We ran GAM on the point defect Gd(Ti) in Ruddlesden-Popper Sr2TiO4 [I4/mmm] (1 out of 5) (remark: doubtful: it includes the strain energy of another functional's geometry) and found that its ΔE_sub is 3.3 eV.

We ran HSEsol on In2Sn7 [P-31m] and found that its electronic density of states near the Fermi level (within about 0.2 eV) is 0.408 states/eV per atom.

When Ca2Au6Sb(10-10) surface [P-3m1] (slab thickness = 5.5 Å) is calculated with HISS (remark: doubtful: it includes the strain energy of another functional's geometry), the γ_surf is 0.8 J/m².

We ran SevenNet-0 (machine-learned potential) on a neutral Pt vacancy (site 3 of 4) in HfPt9Sn2 [P4/mmm] (24-atom cell, from the pure elements) and found that its E_f is 0.6 eV.

We ran SG4 on Cd substituting for Hg in Ca2HgSn [Fm-3m] (1 in 8) and found that its calculated ε(lowest unoccupied) − ε(highest occupied) is 0.000 eV.

When the (11-20) surface of Hf3ZrBi2As2 [P3m1] (5.9 Å film) is calculated with WC (remark: doubtful: it includes the strain energy of another functional's geometry), the γ_surf is 1.5 J/m².

As measured, undoped Cs4PbBr6 (R-3c) has an optical gap of 3.94 eV (single crystal, 295 K, optical absorption). When Ga substituting for Pb in zero-dimensional perovskite Cs4PbBr6 [R-3c] (1 in 4) is calculated with DD-RSH-CAM (remark: doubtful), the calculated largest gap near E_F is 2.555 eV.

We ran r2SCAN meta-GGA on CdSn4Se5(100) surface [I4/mmm] (slab thickness = 8.4 Å) and found that its EA is 3.9 eV.

When a nanosheet of ScAgP2Se6 [P-31c] (N = 2 layers) is calculated with HISS, the calculated minimum vertical band gap is 3.074 eV.

When Fr2NiHF3 [Fmm2] is calculated with HLE17, the m_e* is 3.50 m₀.

We ran DFT-LDA on the point defect Au(i)^0 in Ti3AuC [Pm-3m] (40-atom supercell, referenced to the pure elements) (remark: doubtful: it includes the strain energy of another functional's geometry) and found that its E_f is 2.2 eV.

We ran r2SCAN meta-GGA on ZrPS(100) surface [P4/nmm] (slab thickness = 5.3 Å) and found that its average distance from each atom to its closest neighbor is 2.568 Å, its slab thickness d between the centres of the outermost atoms is 3.559 Å and its shortest interatomic contact is 2.522 Å.